Q: What does DFT-PBEsol give for Ti4WCu3 [P4/mmm]?
A: The elastic constant C13 is 122.8 GPa, the elastic constant C33 is 183.2 GPa, the elastic constant C44 is 68.15 GPa, the largest spin moment on one atom is 0.598 μB, the Poisson's ratio (Hill average) is 0.343 and the longitudinal speed of sound in a polycrystal is 5.239 km/s.

Q: What does mTASK give for tetragonal silver copper indium telluride AgCuIn2Te4 [I-4]?
A: The calculated band gap is 0.81 eV.

Q: What does HSE06+D3(BJ) give for orthorhombic niobium vanadium oxide NbVO5 [Pmn21]?
A: The formation energy is -2.44 eV per atom.

Task: estimate the DFT-r2SCAN result for orthorhombic magnesium zinc oxide Mg3ZnO4 [Cmmm].
Answer: lattice constant a 5.959 Å, lattice constant b 8.430 Å, lattice constant c 2.985 Å, density 4.481 g/cm³ and mean distance to the nearest neighbour 2.096 Å

Task: estimate the DFT-PBEsol result for tetragonal indium gallium aluminum arsenide InGa2AlAs4 [P-4m2].
Answer: volume 24.1 Å³ per atom

Q: What does DFT-PBEsol give for TiBiSe2 [P-6m2]?
A: The mean Fermi velocity is 4.011 10⁵ m/s, the spin polarisation near the Fermi level is -0.08 % and the largest spin moment on one atom is 0.269 μB.

Q: What does MACE-MPA-0 (machine-learned potential) give for MAX-phase niobium gallium carbide (+0.75% (0001) biaxial strain)?
A: The energy relative to the unstrained cell is 1.302 meV/atom and the mean in-plane stress, positive in tension is 1.855 GPa.

Q: What does DFT-PBEsol give for PdAuAgIn [P42/mmc]?
A: The density of states within about 0.2 eV of the Fermi level is 0.358 states/eV per atom.

Q: What does DFT (LDA) give for rhombohedral selenium [R-3] (pressurized to 6 GPa)?
A: The volume is 20.8 Å³ per atom.
Experiment gives Se (R-3) at ambient pressure a volume of 27.51 Å³/atom (diffraction).

Task: estimate the r2SCAN+D3(BJ)-ATM result for orthorhombic calcium cadmium hafnium oxide CaCdHf2O6 [Imm2] (remark: doubtful).
Answer: hole mass (harmonic mean over directions) 1.077 m_e

Q: What does DFT-r2SCAN give for orthorhombic Ga3AlAs3N [Pmm2]?
A: The volume is 19.1 Å³ per atom.

Q: What does HSEsol give for Y3Ge2 [R-3m]?
A: The calculated band gap is 0.00 eV.

Q: What does SOGGA11 give for trigonal Sn2GeSe3 [P3m1] (-1.6% (11-20) biaxial strain) (remark: doubtful)?
A: The energy relative to the unstrained cell is 5.519 meV/atom and the mean in-plane stress, positive in tension is -2.160 GPa.

Task: estimate the DFT-r2SCAN result for In4S2TeSe3 [P1] (remark: doubtful).
Answer: hole mass (harmonic mean over directions) 1.187 m_e

Q: What does SevenNet-l3i5 (machine-learned potential) give for monoclinic Pt-Au compound PtAu3 [C2/m] (+2.4% (001) biaxial strain, out-of-plane dimension fixed) (remark: without LO-TO splitting)?
A: The highest zone-center phonon frequency is 118 cm⁻¹.

Q: What does DFT (LDA) give for V3GaO6 [R3]?
A: The net magnetic moment is 0.60 μB per atom.